{"compound": "Ti3HfCN", "space_group": "Amm2", "method": "PET-OMAD-S (machine-learned potential)", "volume [Å³ per atom]": 13.2}
{"compound": "CdAl2SnO6", "space_group": "P-3m1", "method": "rev-vdW-DF2", "volume [Å³ per atom]": 11.8}
{"compound": "CuPt-ordered InP0.5As0.5", "method": "DFT-LDA", "volume [Å³ per atom]": 26.2}
{"compound": "Li3PO4", "space_group": "Pnma", "system": "-2% biaxial strain in the (001) plane", "method": "MACE-MPA-0 (machine-learned potential)", "volume [Å³ per atom]": 10.1, "expt.": "unstrained Li3PO4 (Pnma): volume = 9.85 Å³/atom (diffraction)"}
{"compound": "α-Sn", "space_group": "Fd-3m", "method": "PET-OMAD-S (machine-learned potential)", "volume [Å³ per atom]": 34.8, "expt.": "volume = 34.19 Å³/atom (diffraction)"}
{"compound": "VWZr2N4", "space_group": "Cm", "method": "rev-vdW-DF2", "volume [Å³ per atom]": 11.0}
{"compound": "SrBa2SeO6", "space_group": "Fm-3m", "method": "r²SCAN", "volume [Å³ per atom]": 14.8}
{"compound": "WCrN2", "space_group": "P-3m1", "system": "under uniaxial strain of +1% in the [0001] direction", "method": "GGA-PBEsol", "remark": "doubtful", "volume [Å³ per atom]": 9.0}
{"compound": "Sn2InCu3Ag2", "space_group": "Pm", "system": "under uniaxial strain of +1% in the [010] direction", "method": "MACE-MPA-0 (machine-learned potential)", "volume [Å³ per atom]": 18.8}
{"compound": "SiO2", "space_group": "P6_222", "method": "non-SCC DFTB (tight binding)", "volume [Å³ per atom]": 13.0, "expt.": "volume = 13.23 Å³/atom (diffraction)"}
{"compound": "SnGe2O6", "space_group": "C222", "method": "SevenNet-0 (machine-learned potential)", "volume [Å³ per atom]": 18.7}
{"compound": "3C-SiC", "space_group": "F-43m", "system": "-3% (111) biaxial strain", "method": "PET-OMAD-S (machine-learned potential)", "volume [Å³ per atom]": 9.8, "expt.": "unstrained SiC (F-43m): volume = 10.35 Å³/atom (diffraction)"}